Relaxed structures from a DFT study of W on Hf's site in HfO2 (P21/c)

They can include metastable forms and reference structures, such as a clean host or a free molecule. Learned potentials proposed many of the starting structures, and made any amorphous part.

A periodic cell (Hf23O48W, charge -4), relaxed in r2SCAN with forces of up to 0.31 eV/Å left:
72
Lattice="5.9776 -5.1817 -5.2301 5.9776 5.1817 -5.2301 3.3847 0 10.4407" pbc="T T T"
O 8.414 0.807 -6.981
Hf 10.319 -0.193 -6.75
Hf 7.322 -2.882 -6.311
Hf 7.283 2.382 -6.296
O 9.032 -1.774 -6.007
O 10.783 1.235 -5.23
O 6.143 3.905 -5.185
O 11.329 -1.325 -5.056
O 6.237 -1.243 -5.122
O 7.961 -3.507 -4.48
O 8.003 1.753 -4.403
Hf 9.632 -2.441 -4.108
Hf 9.745 2.834 -4.125
Hf 6.849 0.222 -3.699
Hf 11.949 0.207 -3.723
O 8.567 -0.854 -3.404
W 6.874 -4.83 -3.072
O 5.274 1.314 -2.736
O 10.384 1.352 -2.701
O 4.938 -3.734 -2.61
O 5.831 -1.302 -2.517
O 10.849 -1.333 -2.456
O 5.859 3.741 -2.507
O 8.191 -3.562 -2.028
O 12.708 0.908 -1.874
O 2.52 0.826 -1.847
O 7.615 0.912 -1.84
Hf 4.233 -0.279 -1.54
Hf 9.312 -0.212 -1.496
Hf 14.451 -0.206 -1.531
Hf 6.476 -2.911 -1.188
Hf 6.409 2.342 -1.058
O 3.032 -1.756 -0.824
O 8.146 3.428 -0.761
O 8.088 -1.514 -0.643
O 4.866 1.208 -0.139
O 9.977 1.238 -0.104
O 5.323 -1.281 0.115
O 10.492 -1.273 0.148
O 7.259 -3.591 0.7
O 7.22 1.629 0.785
O 12.292 1.674 0.77
Hf 8.908 -2.39 1.057
Hf 8.896 2.804 1.083
Hf 6.01 0.161 1.516
Hf 11.15 0.204 1.565
O 12.858 -0.894 1.835
O 2.628 -0.827 1.756
O 7.679 4.249 1.834
O 7.683 -0.986 1.9
O 9.584 -3.911 2.413
O 4.577 1.324 2.432
O 9.539 1.31 2.487
O 10.023 -1.379 2.719
O 4.921 -1.33 2.734
O 10.033 3.828 2.707
O 6.818 0.894 3.397
Hf 3.156 -0.14 3.6
Hf 8.476 -0.262 3.71
Hf 5.542 -2.789 4.144
Hf 5.584 2.342 4.116
O 7.22 3.518 4.434
O 7.225 -1.662 4.457
O 8.961 -3.789 4.891
O 9.101 1.241 5.103
O 4.064 1.261 5.093
O 4.494 -1.305 5.38
O 6.367 1.687 5.996
Hf 8.104 -2.444 6.281
Hf 8.076 2.846 6.282
Hf 5.178 0.187 6.699
O 6.878 -0.922 7.023

A periodic cell (Hf23O48W, charge -3, atomic moments summing to 0.9 μB), relaxed in r2SCAN with forces of up to 0.42 eV/Å left:
72
Lattice="5.9776 -5.1817 -5.2301 5.9776 5.1817 -5.2301 3.3847 0 10.4407" pbc="T T T"
O 8.451 0.835 -6.989
Hf 10.259 -0.212 -6.722
Hf 7.298 -2.882 -6.308
Hf 7.284 2.398 -6.286
O 9.014 -1.759 -5.995
O 10.789 1.233 -5.273
O 11.304 -1.32 -5.064
O 6.225 -1.238 -5.118
O 6.171 3.935 -5.134
O 7.954 -3.534 -4.461
O 8.018 1.74 -4.406
Hf 9.641 -2.445 -4.095
Hf 9.775 2.804 -4.138
Hf 6.851 0.226 -3.698
Hf 11.959 0.193 -3.716
O 8.563 -0.862 -3.402
W 6.967 -4.922 -3.121
O 5.1 -3.815 -2.721
O 5.284 1.323 -2.733
O 10.393 1.336 -2.716
O 5.811 -1.337 -2.519
O 10.85 -1.345 -2.464
O 5.8 3.775 -2.485
O 8.144 -3.569 -2.045
O 12.706 0.902 -1.862
O 2.515 0.838 -1.838
O 7.612 0.903 -1.832
Hf 4.226 -0.268 -1.538
Hf 9.311 -0.216 -1.499
Hf 14.45 -0.195 -1.514
Hf 6.476 -2.913 -1.158
Hf 6.414 2.34 -1.054
O 3.05 -1.76 -0.831
O 8.134 3.441 -0.764
O 8.087 -1.538 -0.658
O 4.862 1.206 -0.13
O 9.97 1.245 -0.11
O 5.351 -1.293 0.106
O 10.485 -1.264 0.142
O 7.237 -3.571 0.711
O 7.21 1.648 0.787
O 12.276 1.696 0.783
Hf 8.911 -2.382 1.063
Hf 8.897 2.809 1.087
Hf 6.013 0.164 1.516
Hf 11.141 0.208 1.557
O 2.656 -0.876 1.735
O 12.83 -0.904 1.847
O 7.682 4.259 1.839
O 7.695 -0.964 1.888
O 9.576 -3.897 2.425
O 4.556 1.313 2.442
O 9.553 1.32 2.495
O 10.027 -1.369 2.727
O 4.931 -1.332 2.73
O 10.027 3.839 2.721
O 6.813 0.901 3.392
Hf 3.174 -0.145 3.594
Hf 8.474 -0.246 3.71
Hf 5.54 -2.788 4.14
Hf 5.585 2.344 4.12
O 7.22 -1.657 4.45
O 7.235 3.516 4.441
O 8.957 -3.774 4.906
O 4.048 1.269 5.092
O 9.105 1.254 5.105
O 4.478 -1.29 5.371
O 6.358 1.69 5.998
Hf 8.068 -2.417 6.273
Hf 8.063 2.85 6.285
Hf 5.163 0.197 6.704
O 6.863 -0.908 7.023

A periodic cell (Hf23O48W, charge -3, atomic moments summing to 0.9 μB), relaxed in r2SCAN with forces of up to 0.19 eV/Å left:
72
Lattice="5.9776 -5.1817 -5.2301 5.9776 5.1817 -5.2301 3.3847 0 10.4407" pbc="T T T"
O 8.461 0.815 -7.003
Hf 10.234 -0.219 -6.739
Hf 7.311 -2.87 -6.344
Hf 7.305 2.413 -6.311
O 9.033 -1.762 -6.06
O 10.798 1.249 -5.294
O 6.174 3.859 -5.247
O 6.264 -1.262 -5.139
O 11.311 -1.302 -5.112
O 8.046 -3.505 -4.502
O 8.027 1.772 -4.391
Hf 9.723 -2.409 -4.156
Hf 9.795 2.825 -4.147
Hf 12.03 0.236 -3.774
Hf 6.878 0.209 -3.719
O 8.615 -0.847 -3.463
W 7.09 -4.719 -3.169
O 5.333 1.37 -2.754
O 5.175 -3.825 -2.658
O 10.405 1.33 -2.728
O 5.822 -1.312 -2.549
O 10.907 -1.337 -2.515
O 5.843 3.865 -2.504
O 2.537 0.84 -1.859
O 7.6 0.794 -1.793
O 12.703 0.829 -1.83
Hf 4.255 -0.244 -1.563
Hf 14.474 -0.212 -1.55
Hf 9.37 -0.222 -1.55
Hf 6.495 -2.853 -1.098
Hf 6.474 2.376 -1.106
O 7.208 -4.736 -1.037
O 3.087 -1.761 -0.864
O 8.292 3.296 -0.918
O 8.233 -1.788 -0.845
O 4.895 1.235 -0.151
O 10.012 1.227 -0.126
O 5.378 -1.245 0.066
O 10.508 -1.25 0.105
O 12.323 1.709 0.784
O 7.189 1.753 0.794
O 7.125 -3.282 0.981
Hf 8.95 2.811 1.03
Hf 8.926 -2.376 1.076
Hf 6.021 0.205 1.499
Hf 11.161 0.221 1.52
O 2.711 -0.803 1.688
O 7.805 -0.784 1.742
O 7.77 4.333 1.731
O 12.857 -0.887 1.803
O 9.6 -3.874 2.421
O 4.507 1.337 2.46
O 9.583 1.352 2.472
O 10.048 -1.361 2.704
O 4.996 -1.34 2.69
O 10.073 3.854 2.676
O 6.794 0.879 3.392
Hf 3.171 -0.113 3.576
Hf 8.493 -0.223 3.673
Hf 5.579 -2.789 4.103
Hf 5.589 2.361 4.115
O 7.308 -1.712 4.369
O 7.257 3.491 4.388
O 9.028 -3.833 4.94
O 9.13 1.222 5.084
O 4.017 1.269 5.07
O 4.576 -1.313 5.372
O 6.361 1.716 5.984
Hf 8.116 -2.433 6.272
Hf 8.103 2.869 6.262
Hf 5.193 0.189 6.682
O 6.919 -0.881 6.972

A periodic cell (Hf23O48W, charge -2, atomic moments summing to 1.8 μB), relaxed in r2SCAN with forces of up to 0.22 eV/Å left:
72
Lattice="5.9776 -5.1817 -5.2301 5.9776 5.1817 -5.2301 3.3847 0 10.4407" pbc="T T T"
O 8.455 0.822 -7.007
Hf 10.22 -0.214 -6.76
Hf 7.307 -2.853 -6.312
Hf 7.314 2.413 -6.309
O 9.04 -1.753 -6.049
O 10.831 1.233 -5.314
O 6.231 3.942 -5.161
O 11.35 -1.268 -5.122
O 6.253 -1.238 -5.131
O 8.045 -3.456 -4.409
O 8.047 1.742 -4.408
Hf 9.76 -2.384 -4.17
Hf 9.821 2.772 -4.163
Hf 6.885 0.216 -3.721
Hf 12.017 0.22 -3.711
O 8.623 -0.847 -3.452
O 5.327 1.356 -2.75
O 5.215 -3.838 -2.678
O 10.409 1.313 -2.715
O 10.918 -1.351 -2.515
O 5.814 -1.327 -2.542
O 5.839 3.837 -2.475
O 2.512 0.841 -1.83
O 7.601 0.798 -1.789
O 12.709 0.829 -1.8
Hf 4.224 -0.229 -1.568
Hf 9.355 -0.234 -1.539
Hf 14.487 -0.196 -1.53
O 7.422 -4.457 -1.304
Hf 6.401 -2.783 -1.079
Hf 6.461 2.353 -1.096
O 3.118 -1.793 -0.889
O 8.201 -1.794 -0.864
O 8.239 3.342 -0.897
O 4.886 1.238 -0.14
O 9.996 1.23 -0.12
O 10.49 -1.257 0.1
O 5.389 -1.247 0.073
O 7.181 1.75 0.808
O 12.306 1.721 0.802
O 7.108 -3.324 0.945
Hf 8.933 2.815 1.05
Hf 8.91 -2.4 1.062
Hf 6.021 0.204 1.512
Hf 11.14 0.215 1.52
O 2.743 -0.893 1.628
O 7.792 -0.805 1.744
O 12.857 -0.878 1.798
O 7.764 4.34 1.753
W 1.086 0.259 1.943
O 9.587 -3.872 2.427
O 4.44 1.328 2.467
O 9.572 1.35 2.476
O 5.017 -1.358 2.691
O 10.044 -1.361 2.71
O 10.065 3.851 2.696
O 6.77 0.871 3.392
Hf 3.225 -0.199 3.525
Hf 8.491 -0.219 3.675
Hf 5.582 -2.797 4.128
Hf 5.59 2.356 4.133
O 7.299 -1.705 4.382
O 7.301 3.47 4.391
O 9.029 -3.805 4.948
O 4.037 1.25 5.073
O 9.132 1.256 5.081
O 4.535 -1.299 5.349
O 6.361 1.728 6.003
Hf 8.094 -2.423 6.271
Hf 8.102 2.866 6.267
Hf 5.173 0.202 6.682
O 6.906 -0.863 6.973

A periodic cell (Hf23O48W, charge -4), relaxed in r2SCAN with forces of up to 0.21 eV/Å left:
72
Lattice="5.9776 -5.1817 -5.2301 5.9776 5.1817 -5.2301 3.3847 0 10.4407" pbc="T T T"
O 8.438 0.792 -6.991
Hf 10.261 -0.218 -6.738
Hf 7.327 -2.877 -6.347
Hf 7.306 2.402 -6.311
O 9.042 -1.769 -6.073
O 10.792 1.251 -5.264
O 6.167 3.847 -5.254
O 6.286 -1.269 -5.14
O 11.319 -1.303 -5.107
O 8.06 -3.496 -4.529
O 8.015 1.783 -4.384
Hf 9.711 -2.416 -4.164
Hf 4.791 -2.472 -4.146
Hf 12.03 0.248 -3.783
Hf 6.88 0.204 -3.72
O 8.623 -0.836 -3.465
W 7.053 -4.669 -3.138
O 5.329 1.366 -2.76
O 10.406 1.341 -2.715
O 5.073 -3.805 -2.592
O 5.826 -1.277 -2.535
O 10.909 -1.33 -2.51
O 5.841 3.843 -2.504
O 2.541 0.831 -1.874
O 7.605 0.8 -1.795
O 12.704 0.821 -1.831
Hf 4.252 -0.253 -1.564
Hf 14.474 -0.22 -1.559
Hf 9.377 -0.217 -1.55
Hf 6.487 -2.837 -1.096
Hf 6.47 2.374 -1.111
O 7.17 -4.718 -0.991
O 3.085 -1.776 -0.873
O 8.283 3.298 -0.917
O 8.235 -1.771 -0.835
O 4.908 1.238 -0.163
O 10.015 1.227 -0.122
O 5.375 -1.24 0.065
O 10.517 -1.249 0.106
O 7.192 1.749 0.797
O 12.342 1.688 0.778
O 7.128 -3.263 1.008
Hf 8.949 2.811 1.023
Hf 8.931 -2.38 1.076
Hf 3.805 -2.331 1.091
Hf 6.013 0.203 1.502
Hf 11.17 0.224 1.524
O 2.727 -0.754 1.635
O 7.808 -0.778 1.744
O 7.773 4.333 1.725
O 12.863 -0.889 1.798
O 9.606 -3.887 2.41
O 4.517 1.348 2.45
O 9.581 1.353 2.468
O 10.045 -1.368 2.7
O 5 -1.336 2.688
O 10.075 3.847 2.675
O 6.793 0.873 3.396
Hf 3.111 -0.096 3.542
Hf 8.494 -0.236 3.674
Hf 5.589 -2.787 4.109
Hf 5.581 2.356 4.109
O 7.323 -1.722 4.367
O 7.255 3.481 4.381
O 9.033 -3.85 4.919
O 9.127 1.212 5.083
O 4.013 1.272 5.067
O 4.592 -1.333 5.38
O 6.361 1.711 5.98
Hf 8.104 2.865 6.263
Hf 5.206 0.174 6.672
O 6.933 -0.894 6.968

A periodic cell (Hf23O48W, charge -2, atomic moments summing to 2 μB), relaxed in r2SCAN with forces of up to 0.12 eV/Å left:
72
Lattice="5.9776 -5.1817 -5.2301 5.9776 5.1817 -5.2301 3.3847 0 10.4407" pbc="T T T"
O 8.451 0.856 -7.005
Hf 10.272 -0.202 -6.764
Hf 7.306 -2.853 -6.288
Hf 7.304 2.39 -6.294
O 9.024 -1.743 -6.011
O 10.785 1.256 -5.296
O 11.326 -1.287 -5.089
O 6.224 -1.213 -5.119
O 6.178 3.992 -5.089
O 7.972 -3.471 -4.395
O 8.02 1.743 -4.4
Hf 9.681 -2.412 -4.138
Hf 9.766 2.806 -4.136
Hf 6.86 0.222 -3.698
Hf 11.96 0.194 -3.712
O 8.577 -0.861 -3.402
O 5.09 -3.791 -2.75
O 5.283 1.289 -2.736
O 10.398 1.334 -2.719
O 5.811 -1.346 -2.506
O 10.872 -1.342 -2.481
O 5.781 3.711 -2.504
O 7.913 -4.033 -1.831
O 2.512 0.854 -1.817
O 7.612 0.884 -1.808
O 12.707 0.87 -1.836
Hf 4.226 -0.251 -1.537
Hf 9.315 -0.228 -1.508
Hf 14.464 -0.184 -1.513
Hf 6.416 -2.89 -1.118
Hf 6.42 2.343 -1.064
O 3.046 -1.735 -0.802
O 8.122 -1.666 -0.756
O 8.117 3.512 -0.788
O 4.871 1.225 -0.123
O 9.96 1.257 -0.119
O 5.363 -1.276 0.107
O 10.471 -1.258 0.128
O 7.181 -3.509 0.778
O 7.203 1.693 0.796
O 12.27 1.712 0.779
Hf 8.896 -2.387 1.066
Hf 8.894 2.82 1.092
Hf 6.015 0.196 1.51
Hf 11.132 0.214 1.548
O 2.66 -0.88 1.823
O 7.722 -0.903 1.825
O 12.825 -0.892 1.82
O 7.703 4.287 1.825
W 0.887 0.17 1.914
O 9.574 -3.884 2.425
O 4.501 1.32 2.465
O 9.544 1.332 2.486
O 10.024 -1.361 2.727
O 4.971 -1.339 2.725
O 10.035 3.839 2.726
O 6.785 0.896 3.391
Hf 3.386 -0.225 3.68
Hf 8.476 -0.226 3.695
Hf 5.573 -2.827 4.141
Hf 5.592 2.37 4.121
O 7.23 -1.656 4.42
O 7.273 3.491 4.42
O 8.972 -3.761 4.913
O 4.053 1.258 5.091
O 9.111 1.279 5.094
O 4.478 -1.264 5.345
O 6.346 1.705 6.005
Hf 8.067 -2.393 6.264
Hf 8.057 2.835 6.286
Hf 5.171 0.215 6.732
O 6.857 -0.899 7.031

A periodic cell (Hf47O96W, charge -4), relaxed in r2SCAN with forces of up to 0.13 eV/Å left:
144
Lattice="-4.249 10.3634 -5.2171 -4.249 -10.3634 -5.2171 -6.8419 0 10.4537" pbc="T T T"
W -7.579 0.363 -8.275
O -8.599 -1.44 -7.742
O -6.268 1.644 -7.248
O -6.858 -4.307 -7.033
Hf -10.097 -0.167 -6.775
Hf -7.985 2.298 -6.416
Hf -8.034 -2.828 -6.286
O -6.311 -1.762 -5.988
O -6.399 3.702 -5.851
O -4.663 -8.97 -5.523
O -4.499 -3.921 -5.332
O -4.447 1.282 -5.302
O -4.492 6.431 -5.325
O -9.653 1.267 -5.231
O -9.089 -1.287 -5.073
O -7.216 1.632 -4.512
O -7.28 -3.498 -4.398
O -7.279 6.869 -4.421
Hf -5.519 -7.588 -4.157
Hf -10.687 -2.369 -4.139
Hf -5.577 -2.357 -4.127
Hf -5.587 2.827 -4.148
Hf -5.538 8.026 -4.147
Hf -8.451 -4.983 -3.67
Hf -3.369 -4.946 -3.696
Hf -8.469 0.238 -3.724
Hf -3.369 0.221 -3.706
Hf -8.47 5.392 -3.687
Hf -3.358 5.406 -3.693
O -6.761 -6.082 -3.385
O -11.857 -0.875 -3.409
O -6.77 -0.885 -3.39
O -6.818 4.235 -3.31
O -10.035 -3.858 -2.711
O -4.933 -3.834 -2.721
O -10.042 1.337 -2.684
O -4.948 1.331 -2.72
O -4.947 6.478 -2.722
O -5.258 -8.886 -2.626
O -4.404 -6.449 -2.506
O -9.554 -1.337 -2.478
O -4.46 -1.318 -2.468
O -4.457 3.845 -2.481
O -9.579 3.843 -2.447
O -2.585 -4.215 -1.852
O -7.72 -4.312 -1.788
O -12.828 0.86 -1.822
O -7.721 0.913 -1.83
O -2.639 0.88 -1.83
O -7.723 6.048 -1.793
Hf -5.991 -5.429 -1.518
Hf -11.122 -0.222 -1.509
Hf -6.024 -0.203 -1.517
Hf -6.017 4.947 -1.501
Hf -8.909 -2.815 -1.072
Hf -3.793 -2.796 -1.076
Hf -3.788 2.364 -1.081
Hf -8.864 7.554 -1.062
Hf -8.941 2.371 -1.04
O -7.209 -6.887 -0.778
O -12.283 -1.738 -0.81
O -7.2 -1.708 -0.785
O -2.145 -1.659 -0.775
O -2.133 3.53 -0.797
O -7.16 8.618 -0.786
O -7.224 3.479 -0.746
O -10.466 -3.93 -0.103
O -5.36 -3.909 -0.119
O -10.484 1.233 -0.097
O -5.376 1.264 -0.118
O -10.466 6.423 -0.1
O -5.352 6.42 -0.098
O -9.99 -6.431 0.136
O -4.924 -6.408 0.145
O -9.974 -1.269 0.126
O -4.887 -1.248 0.141
O -4.892 3.917 0.137
O -10.028 3.894 0.178
O -8.166 -8.627 0.821
O -8.153 -3.472 0.815
O -13.283 -3.448 0.83
O -13.37 1.683 0.764
O -8.141 1.682 0.804
O -3.063 1.715 0.783
O -8.157 6.876 0.831
Hf -6.427 -7.559 1.096
Hf -6.428 -2.386 1.098
Hf -11.58 -2.321 1.123
Hf -6.449 2.799 1.101
Hf -11.702 2.727 1.177
Hf -9.328 0.19 1.548
Hf -9.345 -4.958 1.552
Hf -4.18 0.216 1.553
Hf -9.371 5.377 1.56
O -7.643 -6.059 1.848
O -7.598 -0.898 1.829
O -2.474 -0.875 1.825
O -12.695 -0.814 1.77
O -12.751 4.332 1.848
O -7.643 4.289 1.839
O -5.785 -3.863 2.496
O -10.914 -3.835 2.514
O -10.758 1.338 2.484
O -5.786 1.321 2.486
O -10.899 6.547 2.508
O -10.436 -6.518 2.735
O -5.289 -1.362 2.736
O -10.399 -1.324 2.741
O -5.319 3.836 2.742
O -10.402 9.044 2.708
O -10.453 3.856 2.794
O -8.605 -4.299 3.437
O -3.51 0.831 3.446
O -8.528 0.875 3.432
O -8.605 6.044 3.443
Hf -12.174 -0.123 3.633
Hf -11.985 -5.406 3.717
Hf -6.906 -5.425 3.742
Hf -6.849 -0.23 3.7
Hf -12.006 4.979 3.739
Hf -6.887 4.97 3.715
Hf -9.759 2.348 4.148
Hf -4.632 2.349 4.135
Hf -9.797 -8.049 4.161
Hf -9.802 -2.767 4.15
Hf -9.789 7.606 4.164
O -8.045 -1.716 4.425
O -8.044 3.461 4.434
O -8.076 -6.914 4.464
O -6.205 1.251 5.091
O -10.843 -6.405 5.331
O -5.732 -1.265 5.337
O -10.914 9.078 5.265
O -10.834 -1.283 5.402
O -10.825 3.918 5.381
O -9.011 -3.46 6.017
O -8.982 1.693 6.032
Hf -7.312 -2.368 6.314
Hf -7.294 2.809 6.315
Hf -5.073 0.217 6.734
O -8.49 -0.886 7.047
O -8.486 4.304 7.037
O -6.63 1.314 7.666
Hf -7.731 -0.204 8.947

A periodic cell (Hf47O96W, charge -3, atomic moments summing to 0.9 μB), relaxed in r2SCAN with forces of up to 0.20 eV/Å left:
144
Lattice="-4.249 10.3634 -5.2171 -4.249 -10.3634 -5.2171 -6.8419 0 10.4537" pbc="T T T"
W -7.399 0.475 -8.358
O -8.651 -1.312 -7.714
O -6.881 -4.354 -7.022
Hf -10.22 -0.208 -6.726
Hf -8.009 -2.796 -6.318
Hf -8.005 2.337 -6.298
O -7.298 0.454 -6.225
O -6.205 -1.875 -6.103
O -6.286 3.42 -6.021
O -4.608 -9.008 -5.467
O -4.485 -3.958 -5.332
O -9.681 1.265 -5.269
O -4.514 1.268 -5.331
O -4.501 6.414 -5.335
O -9.144 -1.289 -5.096
O -7.299 -3.453 -4.41
O -7.295 6.931 -4.407
Hf -5.555 -2.372 -4.156
O -7.382 1.912 -4.208
Hf -5.526 8.059 -4.154
Hf -5.522 -7.605 -4.138
Hf -10.689 -2.382 -4.135
Hf -5.582 2.812 -4.106
Hf -8.436 0.246 -3.759
Hf -8.453 -4.976 -3.698
Hf -3.364 -4.976 -3.699
Hf -3.368 0.196 -3.701
Hf -8.459 5.418 -3.703
Hf -3.362 5.408 -3.703
O -6.728 -0.844 -3.461
O -6.756 -6.072 -3.42
O -11.853 -0.871 -3.429
O -6.708 4.398 -3.436
O -10.042 -3.861 -2.727
O -4.923 -3.837 -2.732
O -10.042 1.333 -2.705
O -4.937 1.332 -2.721
O -4.913 6.549 -2.727
O -5.069 -8.999 -2.641
O -4.439 -6.486 -2.52
O -9.549 -1.345 -2.502
O -4.461 -1.33 -2.467
O -9.56 3.849 -2.481
O -4.448 3.842 -2.487
O -7.727 -4.32 -1.809
O -2.616 -4.319 -1.793
O -7.756 0.822 -1.783
O -12.834 0.851 -1.824
O -2.631 0.864 -1.815
O -7.735 6.045 -1.792
Hf -5.997 -5.417 -1.539
Hf -11.115 -0.226 -1.526
Hf -6.022 -0.218 -1.524
Hf -6.006 4.977 -1.527
Hf -8.911 -2.817 -1.092
Hf -3.787 -2.804 -1.077
Hf -8.915 2.353 -1.083
Hf -3.779 2.363 -1.08
Hf -8.902 7.55 -1.077
O -7.196 -6.897 -0.802
O -12.267 -1.76 -0.836
O -7.182 -1.743 -0.819
O -2.135 -1.673 -0.797
O -7.186 3.451 -0.826
O -2.099 3.483 -0.8
O -7.195 8.632 -0.802
O -10.469 -3.937 -0.112
O -5.364 -3.914 -0.122
O -10.475 1.236 -0.105
O -5.366 1.252 -0.121
O -10.475 6.423 -0.108
O -5.352 6.428 -0.121
O -9.996 -6.442 0.124
O -4.9 -6.403 0.112
O -9.968 -1.269 0.111
O -4.893 -1.25 0.131
O -10.013 3.9 0.141
O -4.887 3.92 0.12
O -8.171 -8.623 0.814
O -8.163 -3.47 0.806
O -13.281 -3.447 0.829
O -13.293 1.675 0.756
O -8.16 1.708 0.805
O -3.056 1.719 0.809
O -8.169 6.886 0.815
Hf -6.429 -7.557 1.091
Hf -6.443 -2.383 1.085
Hf -11.56 -2.342 1.108
Hf -11.628 2.766 1.115
Hf -6.449 2.798 1.078
Hf -9.346 -4.964 1.543
Hf -9.354 0.196 1.547
Hf -4.207 0.211 1.534
Hf -9.356 5.381 1.54
O -12.662 -0.812 1.718
O -7.632 -6.053 1.821
O -7.612 -0.875 1.801
O -2.502 -0.872 1.827
O -12.729 4.321 1.817
O -7.628 4.3 1.801
O -10.917 -3.852 2.506
O -5.792 -3.85 2.494
O -10.857 1.341 2.508
O -5.789 1.329 2.482
O -10.912 6.519 2.508
O -10.434 -6.533 2.729
O -10.387 -1.335 2.74
O -5.308 -1.347 2.726
O -5.317 3.839 2.727
O -10.394 9.029 2.689
O -10.43 3.846 2.759
O -8.604 -4.306 3.427
O -3.503 0.842 3.439
O -8.568 0.87 3.422
O -8.608 6.027 3.427
Hf -12.203 -0.105 3.611
Hf -11.992 -5.416 3.712
Hf -6.9 -5.419 3.713
Hf -6.872 -0.227 3.692
Hf -11.986 4.955 3.721
Hf -6.89 4.961 3.698
Hf -9.797 -8.045 4.139
Hf -9.806 -2.775 4.148
Hf -9.784 2.349 4.149
Hf -4.647 2.369 4.133
Hf -9.786 7.592 4.153
O -8.068 -6.921 4.425
O -8.045 -1.728 4.417
O -8.052 3.446 4.417
O -6.216 1.249 5.087
O -10.904 9.041 5.22
O -10.836 -6.443 5.337
O -5.737 -1.264 5.322
O -10.788 -1.315 5.436
O -10.832 3.923 5.36
O -9.015 -3.471 6.04
O -9.02 1.7 6.029
Hf -7.317 -2.374 6.309
Hf -7.31 2.801 6.305
Hf -5.077 0.209 6.728
O -8.477 -0.875 7.042
O -8.486 4.303 7.023
O -6.639 1.315 7.675
Hf -7.717 -0.215 8.943

A periodic cell (Hf47O96W, charge -4), relaxed in r2SCAN with forces of up to 0.24 eV/Å left:
144
Lattice="-4.249 10.3634 -5.2171 -4.249 -10.3634 -5.2171 -6.8419 0 10.4537" pbc="T T T"
W -7.437 0.519 -8.319
O -8.654 -1.344 -7.713
O -6.88 -4.364 -7.017
Hf -10.194 -0.213 -6.729
Hf -8.01 -2.803 -6.319
Hf -8.012 2.351 -6.297
O -7.337 0.467 -6.17
O -6.213 -1.88 -6.102
O -6.287 3.434 -6.008
O -4.602 -9.024 -5.485
O -4.487 -3.962 -5.329
O -4.522 1.27 -5.322
O -4.501 6.407 -5.334
O -9.689 1.262 -5.239
O -9.138 -1.299 -5.092
O -7.296 -3.461 -4.404
O -7.296 6.929 -4.403
Hf -5.555 -2.372 -4.157
O -7.385 1.935 -4.175
Hf -5.462 -7.64 -4.114
Hf -10.685 -2.385 -4.135
Hf -5.579 2.806 -4.1
Hf -5.524 8.052 -4.149
Hf -8.427 0.252 -3.768
Hf -8.436 -4.989 -3.694
Hf -3.361 -4.978 -3.697
Hf -3.372 0.191 -3.704
Hf -8.459 5.414 -3.699
Hf -3.357 5.404 -3.702
O -6.72 -0.84 -3.463
O -6.743 -6.082 -3.415
O -11.848 -0.871 -3.432
O -6.701 4.407 -3.434
O -10.039 -3.867 -2.726
O -4.921 -3.829 -2.73
O -10.045 1.335 -2.692
O -4.933 1.326 -2.716
O -4.912 6.532 -2.728
O -5.17 -8.975 -2.574
O -4.429 -6.451 -2.505
O -9.546 -1.347 -2.504
O -4.458 -1.328 -2.463
O -4.445 3.833 -2.481
O -9.556 3.851 -2.48
O -7.728 -4.327 -1.804
O -2.609 -4.31 -1.793
O -12.831 0.839 -1.827
O -7.757 0.814 -1.778
O -2.626 0.858 -1.822
O -7.736 6.037 -1.785
Hf -5.998 -5.424 -1.539
Hf -11.109 -0.229 -1.524
Hf -6.018 -0.216 -1.52
Hf -6 4.972 -1.525
Hf -8.913 -2.819 -1.091
Hf -3.788 -2.805 -1.075
Hf -8.915 2.351 -1.08
Hf -3.757 2.357 -1.068
Hf -8.896 7.549 -1.072
O -12.262 -1.773 -0.85
O -7.198 -6.907 -0.798
O -7.176 -1.751 -0.823
O -2.138 -1.673 -0.794
O -7.179 3.445 -0.827
O -2.081 3.472 -0.794
O -7.195 8.62 -0.796
O -10.465 -3.944 -0.112
O -5.362 -3.914 -0.12
O -10.467 1.236 -0.105
O -5.359 1.252 -0.117
O -10.474 6.421 -0.107
O -5.348 6.419 -0.12
O -9.997 -6.445 0.127
O -4.91 -6.397 0.118
O -9.958 -1.272 0.1
O -4.891 -1.249 0.135
O -10.004 3.9 0.139
O -4.879 3.913 0.124
O -13.288 1.692 0.74
O -8.178 -8.619 0.825
O -8.162 -3.468 0.809
O -13.287 -3.442 0.835
O -8.158 1.708 0.807
O -3.039 1.701 0.81
O -8.171 6.881 0.823
Hf -6.429 -7.561 1.098
Hf -6.442 -2.383 1.085
Hf -11.57 -2.313 1.111
Hf -11.641 2.752 1.113
Hf -6.447 2.792 1.079
Hf -9.352 -4.959 1.545
Hf -9.368 0.193 1.549
Hf -4.196 0.212 1.543
Hf -9.358 5.373 1.543
O -12.643 -0.759 1.667
O -7.631 -6.047 1.818
O -7.611 -0.873 1.797
O -2.498 -0.878 1.827
O -12.72 4.329 1.817
O -7.624 4.297 1.801
O -5.79 -3.854 2.495
O -10.92 -3.848 2.51
O -10.855 1.348 2.508
O -5.793 1.326 2.481
O -10.908 6.519 2.509
O -10.43 -6.533 2.726
O -5.311 -1.356 2.727
O -10.373 -1.339 2.727
O -5.314 3.832 2.731
O -10.39 9.024 2.685
O -10.427 3.846 2.766
O -8.604 -4.306 3.43
O -8.57 0.867 3.423
O -8.609 6.016 3.433
O -3.527 0.814 3.457
Hf -12.268 -0.088 3.581
Hf -11.986 -5.426 3.719
Hf -6.898 -5.418 3.711
Hf -6.873 -0.23 3.686
Hf -11.985 4.951 3.723
Hf -6.887 4.956 3.701
Hf -9.784 -8.049 4.14
Hf -9.814 -2.771 4.145
Hf -9.792 2.342 4.15
Hf -4.643 2.358 4.134
Hf -9.785 7.588 4.154
O -8.054 -6.926 4.41
O -8.045 -1.731 4.413
O -8.051 3.438 4.417
O -6.217 1.243 5.085
O -10.907 9.027 5.214
O -10.811 -6.445 5.337
O -5.737 -1.268 5.321
O -10.777 -1.332 5.447
O -10.826 3.92 5.365
O -9.011 -3.474 6.037
O -9.018 1.691 6.026
Hf -7.317 -2.38 6.307
Hf -7.309 2.795 6.303
Hf -5.074 0.203 6.726
O -8.474 -0.881 7.038
O -8.483 4.297 7.025
O -6.635 1.308 7.666
Hf -7.713 -0.222 8.939
